formula & space group & system & functional & remark & result & observed \\
\hline
copper metavanadate & P-1 & - & DFT-PBEsol & - & magnetic moment per atom 0.0 μB/atom & - \\
PtSeO4 & P4_2/m & - & DFT-HSE06 & - & computed minimum direct energy gap 3.72 eV & - \\
Ag2Ga2Te3S & C2 & - & HSEsol & - & magnetic moment per atom 0.0 μB/atom & - \\
LiCdCl3 & Pnma & - & the Bethe-Salpeter equation (on r2SCAN's bands) & - & Eb^BSE (lowest singlet exciton) 0.804 eV; first bright exciton energy above S1 0.000 meV; offset above S1 of the lowest singlet exciton that is not optically dark 0.000 meV; total oscillator strength density of the lowest-lying bright exciton 0.63 per nm³; polarization-maximized oscillator strength of the lowest bright excitonic transition 1.9 per nm³; exciton singlet–triplet splitting 191.5 meV & - \\
Hg2CdTe2Se & Imm2 & (100) facet & DFT-r2SCAN & - & surface formation energy 0.2 J/m^2 & - \\
NaTlS2 & Pna2_1 & - & r2SCAN+rVV10 & - & magnetic moment per atom 0.0 μB/atom & - \\
ordered Mg0.8Cd0.2S & I-4m2 & - & DFT-r2SCAN & - & electronic part of the relative permittivity (εel) 4.05; frequency of the softest optical mode at the Brillouin-zone center 56 1/cm; max. Gamma-point phonon frequency (incl. LO/TO splitting) 422 1/cm & - \\
wurtzite zinc sulfide & P6_3mc & - & strained cells' stresses (r2SCAN+rVV10) & - & longitudinal modulus used as AMSET input 127 GPa & - \\
InHf4N3 & R3m & - & DFT-r2SCAN & - & electrical resistivity due to phonon scattering at 300 K in the direction of highest conductivity, calculated with r²SCAN 38.22 micro-ohm cm; ratio of the largest to the smallest principal resistivity calculated with r2SCAN 1.48; electrical resistivity due to phonon scattering at 77 K, calculated with Ziman's formula and the r2SCAN functional 5.77 micro-ohm cm; r2SCAN relative temperature coefficient of the electron-phonon resistivity, d(ln ρ)/dT, at 300 K 0.404 % per K; Drude mean free time of electrons at 300 K from the r2SCAN functional 13.1 fs; r2SCAN plasma frequency 2.95 eV & - \\
MnGa4O8 & C2/m & - & DFT-r2SCAN & without LO-TO splitting & ω_max(Γ) 795 1/cm & - \\
GdMoO4Cl & C2/m & - & Boltzmann equation in r2SCAN+U & without scattering by spins & ratio of maximum to minimum directional lattice thermal conductivity at 300 K from the Boltzmann transport equation with r2SCAN+U 1.31; smallest principal value of the lattice thermal conductivity tensor at 300 K from the Boltzmann transport equation with r²SCAN+U 1.72 W m-1 K-1; r2SCAN+U direction-averaged lattice thermal conductivity κL at 300 K 1.90 W m-1 K-1 & - \\
SrInIO6 & P-31c & - & DFT-r2SCAN & - & magnetic moment per atom 0.0 μB/atom & - \\
magnesium thiochromite & Fd-3m & - & Boltzmann equation in r2SCAN & without scattering by spins & r2SCAN Boltzmann-transport lattice thermal conductivity anisotropy (highest/lowest direction) at 300 K 1.00; minimum principal component of κph(300 K) from the BTE at the r²SCAN level 20.85 W m-1 K-1; lattice thermal conductivity (κxx + κyy + κzz)/3 at 300 K in r2SCAN 20.85 W m-1 K-1 & - \\
Ra3Sr3Sb2N2 & P6_3/mmc & (10-10) facet & r2SCAN+rVV10 & - & ionization potential 3.0 eV & - \\
brownmillerite-type dicalcium aluminate & - & - & Boltzmann equation in the hybrid HSE06 & - & coherence fraction κC/κL at 300 K (HSE06, BTE) 17.22 %; lattice thermal conductivity anisotropy ratio κ_max/κ_min at 300 K (BTE, HSE06) 1.34; HSE06 lattice thermal conductivity along the least conductive direction at 300 K 4.48 W m-1 K-1; average phonon linewidth-to-frequency ratio at 300 K from the Boltzmann transport equation with HSE06 3.72 %; average lattice thermal conductivity at 300 K from the Boltzmann transport equation (HSE06) 5.25 W m-1 K-1 & - \\
MgCrFe2B4 & Pmmm & - & DFT-PBEsol & - & ΔEf -0.4 eV per atom & - \\
Ti9SnO20 & C2/m & - & HSE06, with a core hole and no reference & - & average O 1s binding energy (HSE06, core hole) 526.74 eV & - \\
SrAlTaO5 & C2/c & - & DFT-HSE06 & - & computed minimum direct energy gap 5.63 eV & - \\
MnSnF6 & R-3 & - & DFT-HSE06 & - & ΔEf -2.8 eV per atom & - \\
NaY(SeO3)2 & R3 & - & r2SCAN+rVV10 & - & volume 15 A^3/atom & NaY(SeO3)2 (Pna21): volume 14.68 Å³/atom (diffraction) \\
LaIrPdGe2 & P4/nmm & - & DFT-r2SCAN & - & relative spread of the superconducting gap Δk across the Fermi surface in r2SCAN 37 %; r2SCAN superconducting coherence length in the clean limit 157 nm; λL (clean limit, r2SCAN) 59 nm; λep⟨(ħω)²⟩ with the r²SCAN functional 115 meV²; ω_log (r2SCAN) 9.5 meV & - \\
Ta3Mo5 & P4/mmm & spin-orbit: if heavy & the bands' velocities (r2SCAN, with PBEsol's spin-orbit correction) & - & Drude plasma energy at the r2SCAN level, with any correction for the spin-orbit interaction 6.47 eV & - \\
Ba4CaCu2O6(CO3) & Cmm2 & - & r2SCAN+U+rVV10 & - & calculated density 5.38 g/cm3 & - \\
PbSn3O8 & P3221 & start: HSE06 & G0W0@HSE06 with spin-orbit coupling & - & computed bandgap 3.6 eV & - \\
TlBi3O4Br2 & Amm2 & - & DFT-r2SCAN & - & bulk modulus 41 GPa & - \\
CaMg6MnO8 & P4/mmm & - & Boltzmann equation in r2SCAN+U & - & mean relative phonon linewidth at 300 K (BTE, r2SCAN+U) 2.15 % & - \\
V2Si & Pnma & - & DFT-PBEsol & - & computed bandgap 0.0 eV & - \\
Li2Sn2S3 & C2/m & - & DFT-r2SCAN & - & volume 22 A^3/atom & - \\
HgCd4Ga2Se8 & I-4m2 & temperature: 600, bands: hse06, carriers: electrons, doping: 19 & perturbation theory (r2SCAN) & - & electronic relative permittivity εel provided to AMSET 7.1 & - \\
rock-salt YN & Fm-3m & - & DFT-r2SCAN & - & percentage of the positive CTE contribution offset by negative-Grüneisen modes at 300 K (r2SCAN) 0.00 %; fully quasi-harmonic mean linear thermal expansivity at T = 300 K computed with r2SCAN 8.8 ppm/°C; thermal pressure slope ΔPth/ΔT from 300 to 1000 K (r2SCAN) 4.70 MPa/K & - \\
Ti2SiAs3 & P-4m2 & - & DFT-r2SCAN & - & shear modulus of elasticity 75 GPa; E-modulus 187 GPa & - \\
Ag4O3 & I4_1/amd & - & DFT-HSE06 & - & computed bandgap 1.2 eV & - \\